DFT results

Crystal  Space group  Case  Theory  Remark  Volume [Å³/atom]  expt.
orthorhombic GeSc2SeTe3  Imm2, #44  uniaxially strained by -0.8% along [010]  PBE  -  28.0  -
monoclinic ordered Ge0.25Si0.75  Pm, #6  biaxial ε∥ = -4.5%, (001) plane  MACE-MPA-0 (machine-learned potential)  -  19.7  -
orthorhombic ordered Ta1.5Nb1.5Ga  Pmm2, #25  -  PBEsol  -  16.8  -
tetragonal Lu2CuGa8  P4/mmm, #123  -  r2SCAN  -  17.6  -
In6AlSb7  Cm  -  PET-OMat-S (machine-learned potential)  -  35.5  -
trigonal Se  P3_221, #154  biaxial ε∥ = +2%, (11-20) plane  PBE+D3(BJ)  -  25.0  unstrained Se (P3121): volume = 27.26 Å³/atom (diffraction)
tetragonal GaAl2PAs2  I-4m2, #119  -  PBE+D3(BJ)  -  22.0  -
SrLi9Co2  P6/mmm  -  MACE-MPA-0 (machine-learned potential)  -  19.5  -
TiGeO4  Cmmm  +1.6% biaxial strain in the (001) plane  optB88-vdW  -  10.5  -
orthorhombic In3GaSbBi3  Pmm2, #25  uniaxially strained by -1% along [100]  vdW-DF-C09  -  28.7  -
trigonal PbSi2C3  P3m1, #156  under 6 GPa pressure  PBEsol  -  12.3  -
TiCuAl2  Imm2  +3% uniaxial strain along [010]  EAM (force field)  doubtful: it relaxed to a cell whose proportions differ from the given one's by over 8%  16.3  -
cubic SrHfO3  -  under 3 GPa pressure  PBE  -  13.9  -
tetragonal Sr2ScNbO6  I4/m, #87  uniaxially strained by +3% along [100]  r2SCAN  -  13.4  -
cubic PbHfO3  -  -  PET-OMat-S (machine-learned potential)  -  14.3  PbHfO3 (Pbam): volume = 14.12 Å³/atom (diffraction)
InGaSb2  P3m1  -  PET-OMAD-S (machine-learned potential)  -  31.5  -
orthorhombic ordered Hf0.125Ti0.875Si  Fmmm, #69  biaxial ε∥ = +2%, (100) plane  r2SCAN  -  15.2  -
orthorhombic C3Hf3N8  Imm2, #44  -  r2SCAN  -  10.2  -
TaNbP2  Imm2  -  PET-MAD-S 1.6 (machine-learned potential)  -  15.8  -
monoclinic ordered TiNiGe0.25Si0.75  Pm, #6  -  MACE-MPA-0 (machine-learned potential)  -  13.5  -
trigonal Sr3SiS  P3m1, #156  -  PBEsol  -  33.2  -
rhombohedral BiAlO3  -  -  r2SCAN  -  11.1  -
orthorhombic Ti2CuAl  Cmmm, #65  uniaxially strained by +1.2% along [100]  EAM (force field)  -  16.1  -
orthorhombic PbTiCl6  Pmma, #51  -  rVV10  -  26.7  -
orthorhombic ScTaB4  Pmmm, #47  -  PBE  -  9.4  -
monoclinic Hf2TiS6  C2/m, #12  biaxial ε∥ = +1%, (001) plane  LDA  -  19.9  -
orthorhombic ordered Hg0.25Zn0.75S0.5Se0.5  Amm2, #38  biaxial ε∥ = +1%, (010) plane  WC  -  23.1  -
tetragonal MnCoS  P4_2/mmc, #131  -  PBEsol  -  13.1  -
nisbite (NiSb2)  -  biaxial ε∥ = -1.2%, (001) plane  MACE-MPA-0 (machine-learned potential)  -  21.3  unstrained NiSb2 (Pnnm): volume = 20.95 Å³/atom (diffraction)
matlockite (PbFCl)  -  biaxial ε∥ = -3%, (100) plane  LDA  -  18.4  unstrained PbFCl (P4/nmm): volume = 20.32 Å³/atom (diffraction)
cubic NiPdRh4S8  F-43m, #216  -  PBE  -  17.0  -
rhombohedral PtNi3Sn4  R3m, #160  -  PET-OMat-S (machine-learned potential)  -  17.9  -